formula & space group & case & functional & result & expt. \\
\hline
Ta2Mo2S7Te & P3m1 & +0.5% uniaxial strain along [1-100] & r2SCAN+D3(BJ) & lattice constant a 3.302 Å; lattice constant c 24.97 Å; density 6.401 g/cm³; mean distance to the nearest neighbour 2.463 Å; shortest distance from Mo to its first shell of neighbours 2.405 Å; longest distance from Mo to its first shell of neighbours 2.705 Å & - \\
TiOCl & Pmmn & - & r2SCAN+D3(BJ) & lattice constant a 3.244 Å; lattice constant b 3.987 Å; lattice constant c 7.433 Å; density 3.431 g/cm³; mean distance to the nearest neighbour 2.132 Å; shortest distance from Ti to its first shell of neighbours 1.996 Å & a = 3.361, b = 3.786, c = 8.045 Å (diffraction, on the paper's own axes), density = 3.14 g/cm³ (orthorhombic) \\
tetragonal Bi$_2$SnMg & P4/mmm & - & r²SCAN & lattice constant a 4.071 Å; lattice constant c 6.813 Å; density 8.250 g/cm³; mean distance to the nearest neighbour 3.261 Å & - \\
tetragonal In$_3$Cs & I$\bar{4}$m2 & -1.5% [001] uniaxial strain & HSE & lattice constant a 7.178 Å; lattice constant c 16.69 Å; density 5.530 g/cm³; mean distance to the nearest neighbour 3.170 Å; shortest distance from Cs to its first shell of neighbours 3.967 Å; longest distance from Cs to its first shell of neighbours 4.647 Å & unstrained In3Cs (I-4m2): a = 7.047, c = 16.803 Å (diffraction) \\
monoclinic Ge$_2$ZrF$_8$ & C2/m & -0.5% [010] uniaxial strain & r2SCAN+rVV10 & lattice constant a 9.160 Å; lattice constant b 7.213 Å; lattice constant c 5.070 Å; density 3.973 g/cm³; mean distance to the nearest neighbour 1.962 Å; shortest distance from Zr to its first shell of neighbours 2.015 Å & - \\
orthorhombic ordered In$_{0.25}$Al$_{0.75}$P$_{0.75}$Sb$_{0.25}$ & Pmm2 & +2% [001] uniaxial strain & r²SCAN & lattice constant a 4.038 Å; lattice constant b 4.039 Å; lattice constant c 11.74 Å; density 3.558 g/cm³; mean distance to the nearest neighbour 2.454 Å; shortest distance from Al to its first shell of neighbours 2.403 Å & - \\
cubic FeRuBa$_2$O$_6$ & Fm$\bar{3}$m & -0.75% [111] uniaxial strain & r²SCAN & lattice constant a 8.025 Å; density 6.782 g/cm³; mean distance to the nearest neighbour 2.154 Å; shortest distance from Ba to its first shell of neighbours 2.827 Å; longest distance from Ba to its first shell of neighbours 2.846 Å; mean transverse strain 0.181 % & - \\
trigonal ordered SnTaS$_{0.5}$Se$_{3.5}$ & P3m1 & - & r2SCAN+D3(BJ) & lattice constant a 3.648 Å; lattice constant c 24.82 Å; density 6.875 g/cm³; mean distance to the nearest neighbour 2.627 Å; shortest distance from Se to its first shell of neighbours 2.623 Å; longest distance from Se to its first shell of neighbours 2.666 Å & - \\